DFT results

Formula & Space group & Case & Theory & Remark & Result & measured \\
\hline
Cu4SiGeSe6 & Cm & - & r²SCAN & doubtful & conduction-band effective mass 0.09 m_e & - \\
Sr3Cr2O8 & C2 & - & PET-OMat-S (machine-learned potential) & - & lowest ω$_{opt}$(Γ) (< 0 if imaginary) -50.34 cm^-1 & - \\
WTe$_{2}$ (tungsten telluride) & - & two-dimensional structure & HSE06 & - & VBM depth below vacuum 5.00 eV & - \\
Pt$_{5}$Se$_{7}$Te$_{3}$ & No. 8 & two-dimensional structure, 1-layer slab & r2SCAN+D3(BJ) & doubtful & VBM depth below vacuum 5.69 eV & - \\
Zn$_{8}$S$_{3}$Se$_{5}$ & No. 160 & - & r²SCAN & - & unit-cell edge length a 3.932 Å; c-axis lattice parameter 77.13 Å & - \\
Ge$_{2}$Si$_{3}$C$_{3}$ & No. 6 & Ga at the Ge position (GaGe) (site 2 of 2), 1 out of 8 & r2SCAN+SOC & - & density of states within about 0.4 eV of the Fermi energy 0.119 states/eV per atom & - \\
SrCo$_{2}$PAs & No. 107 & Ir at the Co position (IrCo), 1 out of 10 & LDA & doubtful: it includes the strain energy of another functional's geometry & ΔE$_{sub}$ 0.26 eV & - \\
Al$_{4}$CO$_{4}$ (aluminium tetraoxycarbide) & No. 36 & Nb at the Al position (NbAl) (site 3 of 3), dopant: Nb, 6.25% & HSE06 & - & unit-cell edge length a 5.799 Å; b-axis length 8.553 Å; c-axis lattice parameter 9.200 Å; average nearest-neighbor distance at the 4-coordinate dopant site 2.050 Å; change in average atomic volume 2.303 % & - \\
Cd$_{2}$MgS$_{3}$ & No. 9 & - & HSE06 & - & unit-cell edge length a 7.113 Å; b-axis length 12.32 Å; c-axis lattice parameter 7.119 Å; mass per unit volume 3.899 g/cm3; mean nearest-neighbor separation 2.482 Å; interaxial angle β in the conventional cell 109.5 degrees & - \\
Ag$_{3}$AuSe$_{2}$ & No. 155 & - & LDA & - & computed band gap 0.00 eV & Ag3AuSe2 (I4132): band gap = 0.9 eV (powder, diffuse reflectance) \\
Sc$_{3}$PdGaSn & No. 139 & - & GGA-PBEsol & - & compression modulus 86 GPa & - \\
TiCo$_{2}$NiSi$_{2}$ & No. 31 & neutral vacant Co site (VCo) (4-fold site), 24-atom supercell, referenced to the pure elements & MACE-MPA-0 (machine-learned potential) & - & ΔE$_{f}$ 1.39 eV & - \\
Ni$_{3}$Cu$_{2}$Ga & No. 164 & - & HSE06 & - & computed band gap 0.00 eV & - \\
YGe$_{2}$NbO$_{6}$ & No. 38 & - & GGA-PBEsol & - & conduction-band effective mass 0.65 m_e & - \\
CaFeSn$_{3}$ & No. 107 & - & r2SCAN+rVV10 & - & density of states within about 0.4 eV of the Fermi energy 0.553 states/eV per atom; electron spin polarization in an energy window around E$_{F}$ -37.29 %; largest single-site spin moment (m$_{max}$) 2.244 μ_B & - \\
HfTi$_{2}$SiO$_{8}$ & No. 3 & neutral vacant Ti site (VTi) (site 2 of 2), calculated in a cell of 24 atoms & DD-r2SCANH & doubtful & computed widest gap in the density of states around E$_{F}$ 2.286 eV & - \\
In5P3Sb2 & C2 & - & DD-RSH-CAM & - & computed widest gap in the density of states around E$_{F}$ 0.709 eV; computed energy gap between occupied and unoccupied states 0.709 eV & - \\
wolframite-type indium orthovanadate & No. 13 & Zr at the vanadium position (Zr$_{\mathrm{V}}$), 1 out of 4 & N12 & - & total spin magnetic moment of the cell 0.999 μ_B; largest single-site spin moment (m$_{max}$) 0.411 μ_B & - \\
BaSrNCl & No. 160 & K at the Sr position (KSr), 1 out of 7 & r²SCAN & - & total spin magnetic moment of the cell 1 μ_B; largest single-site spin moment (m$_{max}$) 0.273 μ_B & - \\
TiCoAl2 & R-3m & - & GGA-PBEsol & - & formation energy per atom -0.17 eV atom⁻¹ & - \\
chalcopyrite CuGaTe2 & I-42d & Ru substituting for Cu, 1 in 10 & HSE06 & - & computed widest gap in the density of states around E$_{F}$ 1.155 eV; computed energy gap between occupied and unoccupied states 1.155 eV; total spin magnetic moment of the cell 3 μ_B; largest single-site spin moment (m$_{max}$) 2.050 μ_B & undoped CuGaTe2 (I-42d): band gap = 1.24 eV (at about 300 K) \\
RhAg$_{3}$Zn$_{4}$(110) slab & No. 123 & d$_{slab}$ = 8.6 Å & HISS & - & work function 4.60 eV & - \\
MgCd$_{7}$Se$_{6}$Te$_{2}$ & No. 5 & As at the Se position (AsSe) (site 2 of 3), 1 out of 18 & r²SCAN & - & ΔE$_{sub}$ 2.43 eV & - \\
Pd$_{6}$In$_{2}$SnSb & No. 25 & - & MACE-MPA-0 (machine-learned potential) & - & max. Γ phonon freq. (computed cell) 219.6 cm^-1 & - \\